Simulation summary

sodium magnesium tantalum oxide (NaMg2Ta3O10) (P4/mmm) | SevenNet-l3i5+D3(BJ) (machine-learned potential) (remark: without LO-TO splitting) | highest optical phonon frequency at Γ: 907 cm^-1
W2Se3S, two-dimensional crystal, +1% equibiaxial in-plane strain | GFN1-xTB (tight binding) (remark: without LO-TO splitting) | highest optical phonon frequency at Γ: 397 cm^-1
BeSiN2 (P-6m2) | PET-MAD-S 1.6 (machine-learned potential) (remark: without LO-TO splitting) | highest optical phonon frequency at Γ: 1064 cm^-1
GeSi3 (P3m1) | PBEsol (remark: without LO-TO splitting) | highest optical phonon frequency at Γ: 489 cm^-1; vs observed: Si0.75Ge0.25 (diamond-type random alloy, Fd-3m): highest zone-centre phonon = 502 cm⁻¹ (film, 300 K, Raman scattering)